Within r2SCAN, La2NiZn intermetallic (Fm-3m) (at the lattice parameters of Y2NiZn) is found to have a N(E) within ~0.2 eV of EF of 0.782 states/eV per atom, a Fermi-surface average of vF of 4.289 10⁵ m/s, a maximum spin magnetic moment on a single atom of 0.000 μ_B, a ħω_p (directional average) of 5.583 eV and an orientationally averaged ρλ figure of merit of 9.488 10⁻¹⁶ Ω m².

Within r2SCAN, Cd3Zn2S3Se2 (R3m) is found to have a hole effective mass (harmonic mean over directions) of 0.327 m_0.

ordered LiBr0.2I0.8 (I4/mmm) was studied in mBEEF, where its theoretical minimum vertical band gap equals 5.494 eV.

HfRuCoZn (F-43m) was studied in PBEsol, where its E_form equals -0.3 eV/atom.

AuGeSiP3 (Cm) was studied in r2SCAN (remark: doubtful; metallic, and in good metals electrons carry most of the heat; the lattice part leaves out scattering by electrons, so may be too high), where its lattice thermal conductivity (κxx + κyy + κzz)/3 at 300 K equals 6.589 W/m-K and its lattice thermal conductivity (κxx + κyy + κzz)/3 at 300 K with one isotope per element equals 6.715 W/m-K.

Zn5Cu4 intermetallic (I4/mmm) (P = 4 GPa) was studied in r2SCAN, where its cell volume per atom equals 12 Å³ per atom.

Hg4Cd2TeS3Se2 (P1) was studied in PET-OMAD-S (machine-learned potential), where its E_form equals -0.3 eV/atom.

Within LDA, WRh2Al intermetallic (I4/mmm) is found to have a N(E) within ~0.2 eV of EF of 0.889 states/eV per atom and a Fermi-surface average of vF of 2.904 10⁵ m/s.

Within r2SCAN, Sr2MgPbTe4 (strontium magnesium lead telluride) (P2/m) is found to have a cell volume per atom of 34 Å³ per atom.

Within SCAN, ordered ZrIn0.5Al0.5 (P4/mmm) is found to have a N(E) within ~0.2 eV of EF of 0.608 states/eV per atom and a Fermi-surface average of vF of 4.383 10⁵ m/s.

Ca2YCu3 intermetallic (P4/mmm) was studied in PET-MAD-S 1.6 (machine-learned potential), where its E_form equals -0.1 eV/atom.

Within r2SCAN, Na2Ca2SbBi (P4mm) is found to have an E_form of -0.8 eV/atom.

Within OFR2, α-Ta2C (P-3m1) (+3.6% shear deformation between [11-20] and [1-100]) is found to have a N(E) within ~0.2 eV of EF of 0.240 states/eV per atom, a strain energy per atom of 8.898 meV per atom and a shear stress σs of 5.654 GPa.

In the lab, W (Im-3m) shows a volume of 15.85 Å³/atom (diffraction). Within MACE-MPA-0 (machine-learned potential), W (Ibam) is found to have a cell volume per atom of 17 Å³ per atom.

Within HSE06, LuBa2O3F (P4/nmm) (remark: without LO-TO splitting) is found to have a highest-frequency Γ mode without LO–TO splitting of 577 cm⁻¹.

TaW2Ti2 (I4/mmm) (on the lattice of TaW2Mo2) was studied in r2SCAN, where its electron-phonon resistivity at 300 K equals 48 μΩ·cm.

Within PET-OMat-S (machine-learned potential), NbW2MoSi8 (niobium tungsten molybdenum silicide) (Cmmm) is found to have a bulk elastic modulus of 200 GPa.

SiTiN2O (I4mm) was studied in PBEsol, where its cell volume per atom equals 12 Å³ per atom.

ordered GeSe0.25Te0.75 (Cmmm) was studied in LDA, where its E_form equals -0.1 eV/atom.

ordered Zr0.25Ti0.75Si (Pm) was studied in WC, where its cell volume per atom equals 15 Å³ per atom.

Within HSE06, Be4HgSe4Te (Imm2) is found to have a theoretical electronic band gap of 2.3 eV.

Cu2Ga2Ge (copper gallium germanide) (P-3m1) was studied in r2SCAN, where its crystallographic density Dx equals 7.269 g/cm3, its mean nearest-neighbour distance equals 2.503 Å, its a equals 4.141 Å and its mean bond length between the Cu site and its 11 nearest neighbours equals 2.674 Å.

Within r2SCAN, calcium titanate-type Al2MgO4 is found to have a theoretical electronic band gap of 6.2 eV.

Within r2SCAN+D3(BJ), KClF6 (R-3) (+0.75% [11-20] uniaxial strain) is found to have a lowest optical phonon frequency at Γ (imaginary shown as negative) of 71.19 cm⁻¹, an average electronic part of the relative permittivity of 2.508 and a zero-frequency electronic refractive index (directional average) of 1.584.

KNa2Au3P2 (potassium sodium gold phosphide) (R-3m) was studied in HSE06, where its theoretical electronic band gap equals 0.9 eV.

Within LDA, cubic Laves phase Cr2Ta (-1% [111] uniaxial strain) is found to have a theoretical electronic band gap of 0.0 eV.

LaZnAl (Imm2) was studied in optB88-vdW (remark: doubtful: it includes the strain energy of another functional's geometry), where its E_form equals -0.4 eV/atom.

Ti2Sn intermetallic (P63/mmc) (biaxially strained by +1.5% in the (0001) plane) was studied in r2SCAN-L, where its theoretical electronic band gap equals 0.0 eV.

Within r2SCAN, NaTl2TaO4 (sodium thallium tantalum oxide) (Cm) is found to have an E_form of -2.0 eV/atom.

KAgAl2S4 (potassium silver aluminum sulfide) (I-42m) was studied in PBEsol, where its elastic tensor component C11 equals 61.11 GPa, its elastic tensor component C12 equals 52.19 GPa, its elastic tensor component C13 equals 43.65 GPa, its elastic tensor component C33 equals 94.19 GPa, its elastic tensor component C44 equals -0.60 GPa and its highest Γ-point phonon frequency of the simulation cell equals 464.8 cm⁻¹.

Measurements on unstrained ScTe (P63/mmc) find a volume of 24.71 Å³/atom (293 K, diffraction). ScTe (scandium telluride) (P63/mmc) (biaxially strained by -0.8% in the (0001) plane) was studied in PET-OMat-S (machine-learned potential), where its cell volume per atom equals 25 Å³ per atom.

Ti4NbCo5 intermetallic (P4/mmm) was studied in SevenNet-0 (machine-learned potential), where its elastic tensor component C44 equals 21.92 GPa and its νH equals 0.447.